compound  symmetry  case  method  remark  cell volume per atom [A^3/atom]  experiment
Ge3C  No. 166  +1.6% biaxial strain in the (0001) plane  HISS  -  17.3  -
LaPd2Al  No. 166  -  HSE06  -  20.9  -
Sc6SiGeC2  No. 225  +1.6% biaxial strain in the (001) plane  HSE06  -  17.7  -
ordered Ge0.25Si0.75  No. 187  -2% biaxial strain in the (0001) plane  PBEsol  -  19.9  -
In2AlN3  Cmc21  -  PET-OMAD-S (machine-learned potential)  -  13.6  -
IrNi5  No. 65  -1.5% biaxial strain in the (010) plane  SevenNet-l3i5 (machine-learned potential)  -  11.3  -
CaLaCd2  No. 225  -  HSE12s+SOC  -  29.8  -
Y2Mn2Ga  No. 65  -  HSEsol  -  18.8  -
PbGe3Si  No. 44  -  PET-OMAD-S (machine-learned potential)  -  25.4  -
Nb2W2VC5  No. 156  -  PET-OMat-S (machine-learned potential)  -  10.8  -
3R-copper aluminum dioxide  -  -1% biaxial strain in the (11-20) plane  r2SCAN  -  9.8  unstrained CuAlO2 (R-3m): volume = 10.04 Å³/atom (diffraction)
rock-salt stannous sulfide  No. 225  -  r2SCAN  doubtful: the cell's symmetry or starting geometry may have kept it from a lower structure  24.5  volume = 24.39 Å³/atom (diffraction)
In3Ga3Sb2P4  No. 8  -  CHGNet 0.3.0+D3(BJ) (machine-learned potential)  -  24.6  -
Li2PdH4  No. 139  -  HSE06  -  9.3  -
NaSbSe2  No. 166  +0.75% biaxial strain in the (11-20) plane  MS0  -  26.0  -
SbAs3O4F4  P1  -  SevenNet-0+D3(BJ) (machine-learned potential)  -  16.8  -